DFT results

r2SCAN-L run on Fe2NiPb (F-43m) finished: density of states within about 0.2 eV of the Fermi energy = 0.514 states/eV per atom, ⟨vF⟩ = 4.703 10⁵ m/s, spin polarization around the Fermi energy = -19.72 %, largest atomic spin magnetic moment = 2.853 μ_B
HSE06 hybrid DFT run on Hf2CrN (#71), using the Hf2TiN cell parameters finished: density of states within about 0.2 eV of the Fermi energy = 0.446 states/eV per atom, spin polarization around the Fermi energy = 27.77 %, largest atomic spin magnetic moment = 2.701 μ_B
PBEsol+SOC run on TbRu2B2 (#139), using the TbFe2B2 cell parameters finished: density of states within about 0.2 eV of the Fermi energy = 1.749 states/eV per atom, largest atomic spin magnetic moment = 5.821 μ_B, max. abs. orbital moment on a single atom = 1.260 μ_B
TASK run on Heusler TiCo2Al (Fm-3m), +3.6% biaxial strain in the (001) plane, other dimensions held (remark: doubtful) finished: density of states within about 0.2 eV of the Fermi energy = 0.332 states/eV per atom, ⟨vF⟩ = 4.462 10⁵ m/s, spin polarization around the Fermi energy = 53.44 %, largest atomic spin magnetic moment = 1.049 μ_B; vs experimental value: unstrained TiCo2Al (Fm-3m): ordered moment 0.35 μB (for Co)
DFT (PBEsol) run on PtRh3 (Pm-3m) finished: density of states within about 0.2 eV of the Fermi energy = 1.530 states/eV per atom, ⟨vF⟩ = 4.205 10⁵ m/s, Drude ħω_p (rms average over x, y and z) = 9.399 eV, ρ × λ (directional average) = 3.302 10⁻¹⁶ Ω m²
r2SCAN meta-GGA run on NiSbO2 (C2221), +2% uniaxial strain along [100] finished: density of states within about 0.2 eV of the Fermi energy = 0.116 states/eV per atom, spin polarization around the Fermi energy = -60.69 %, largest atomic spin magnetic moment = 1.065 μ_B, strain-induced change in total energy = 1.379 meV atom⁻¹, longitudinal stress in uniaxial tension (+) or compression (−) = 1.621 GPa
r2SCAN meta-GGA run on VNb2 (#139) finished: density of states within about 0.2 eV of the Fermi energy = 1.549 states/eV per atom, ⟨vF⟩ = 3.984 10⁵ m/s, Drude ħω_p (rms average over x, y and z) = 7.241 eV, intraband plasma frequency ωp (E ∥ ab) = 7.598 eV, intraband plasma energy for polarisation parallel to the c axis = 6.468 eV, ρ × λ (directional average) = 4.706 10⁻¹⁶ Ω m²
WC run on PdSnS2 (R-3m), on the lattice of PdSnSe2 finished: density of states within about 0.2 eV of the Fermi energy = 0.756 states/eV per atom, ⟨vF⟩ = 5.252 10⁵ m/s
DFT-LDA run on CaZnGe (#129) finished: density of states within about 0.2 eV of the Fermi energy = 0.178 states/eV per atom
DFT-LDA run on TiAu4 (#87), -0.75% strain applied along the [100] axis finished: density of states within about 0.2 eV of the Fermi energy = 0.714 states/eV per atom
r2SCAN meta-GGA run on SrMgCu2Si2 (#164) finished: density of states within about 0.2 eV of the Fermi energy = 0.392 states/eV per atom, Drude ħω_p (rms average over x, y and z) = 4.781 eV, intraband plasma frequency ωp (E ∥ ab) = 5.076 eV, intraband plasma energy for polarisation parallel to the c axis = 4.127 eV, ρ × λ (directional average) = 14.45 10⁻¹⁶ Ω m², (ρλ)_ab = 13.24 10⁻¹⁶ Ω m²
r2SCAN meta-GGA run on Pt2Pd (#139) finished: density of states within about 0.2 eV of the Fermi energy = 1.816 states/eV per atom, ⟨vF⟩ = 3.436 10⁵ m/s, Drude ħω_p (rms average over x, y and z) = 7.656 eV, intraband plasma frequency ωp (E ∥ ab) = 7.697 eV, intraband plasma energy for polarisation parallel to the c axis = 7.574 eV, ρ × λ (directional average) = 4.335 10⁻¹⁶ Ω m²
PBEsol+SOC run on Ti4MoCu3 (P4/mmm) finished: density of states within about 0.2 eV of the Fermi energy = 1.017 states/eV per atom, largest atomic spin magnetic moment = 0.545 μ_B, max. abs. orbital moment on a single atom = 0.005 μ_B
DFT (PBEsol) run on LaAg2Al3 (#191), using the LaPd2Al3 cell parameters finished: density of states within about 0.2 eV of the Fermi energy = 0.277 states/eV per atom, Drude ħω_p (rms average over x, y and z) = 4.347 eV, intraband plasma frequency ωp (E ∥ ab) = 4.536 eV, intraband plasma energy for polarisation parallel to the c axis = 3.943 eV, ρ × λ (directional average) = 18.44 10⁻¹⁶ Ω m², (ρλ)_ab = 16.62 10⁻¹⁶ Ω m²
HSE06 hybrid DFT run on Fe3Ni2 (#12) finished: density of states within about 0.2 eV of the Fermi energy = 0.348 states/eV per atom, spin polarization around the Fermi energy = -34.67 %, largest atomic spin magnetic moment = 3.143 μ_B; vs experimental value: Fe0.6Ni0.4 (alloy, Fm-3m): ordered moment 2.44 μB (polycrystal, for Fe, 298 K, disordered, neutron scattering)
DFT (PBEsol) run on RuPt2Al4 (#166), -1% strain applied along the [0001] axis finished: density of states within about 0.2 eV of the Fermi energy = 0.273 states/eV per atom, strain-induced change in total energy = 1.144 meV atom⁻¹, longitudinal stress in uniaxial tension (+) or compression (−) = -2.462 GPa
rMS-RPBEl run on TaZr2Mo5 (I4/mmm) finished: density of states within about 0.2 eV of the Fermi energy = 0.870 states/eV per atom
DFT (PBEsol) run on Cu2HgGeSe2Te2 (#42) finished: density of states within about 0.2 eV of the Fermi energy = 0.099 states/eV per atom, shear modulus (VRH average) = 21.80 GPa, modulus of elasticity (Hill average) = 58.22 GPa, Poisson's ratio (Hill) = 0.336, longitudinal sound speed in the polycrystalline material = 3.635 km s⁻¹, transverse acoustic velocity vT in polycrystalline form = 1.808 km s⁻¹
vdW-DF-cx run on PtIn2 (#140), using the RhIn2 cell parameters (remark: doubtful) finished: density of states within about 0.2 eV of the Fermi energy = 0.479 states/eV per atom
DFT-LDA run on D03 Fe3Ge, +1% isotropic strain within the (110) plane finished: density of states within about 0.2 eV of the Fermi energy = 0.870 states/eV per atom, ⟨vF⟩ = 2.506 10⁵ m/s, spin polarization around the Fermi energy = -23.44 %, largest atomic spin magnetic moment = 2.520 μ_B; vs experimental value: unstrained Fe3Ge (Pm-3m): ordered moment 2.2 μB (for Fe, magnetization and Mossbauer spectroscopy)
AM05 run on SrZn3O4 (#221) finished: density of states within about 0.2 eV of the Fermi energy = 0.186 states/eV per atom, shear modulus (VRH average) = 68.56 GPa, modulus of elasticity (Hill average) = 176.2 GPa, single-crystal elastic constant C11 = 230.2 GPa, single-crystal elastic constant C12 = 90.11 GPa, single-crystal elastic constant C44 = 67.59 GPa
BLYP run on CrNi4 (#87) finished: density of states within about 0.2 eV of the Fermi energy = 1.403 states/eV per atom
rVV10 run on Mg3Sc4Ta (#123) finished: density of states within about 0.2 eV of the Fermi energy = 1.165 states/eV per atom
vdW-DF3-opt2 run on AuCu (Pm-3m) finished: density of states within about 0.2 eV of the Fermi energy = 0.303 states/eV per atom